First-principles data

wurtzite GaP (P63mc), +3% biaxial (0001) strain at constant perpendicular cell length
functional: HSE06@PBE
theoretical band gap: 1.56 eV
experiment: GaP (P63mc): band gap = 2.19 eV (nanostructure, film, 10 K, photoluminescence excitation)